According to r2SCAN, CaYPt2In4 [Amm2] has a ρλ along the worst axis of 19.4 ×10⁻¹⁶ Ω m². According to r2SCAN, CaAg3Sn3 [R-3] has a Fermi-level density of states of 0.22 per eV per atom. According to r2SCAN, Ta2B [I4/mcm] has a cell volume per atom of 13.6 Å³ per atom. Experiment gives Ta2B (I4/mcm) a volume of 13.56 Å³/atom (diffraction). At the r2SCAN level, Na6PbO5 [I4mm] shows a Pb-site Vzz of 8.06 ×10²¹ V/m² and an EFG asymmetry (Pb) of 0.00.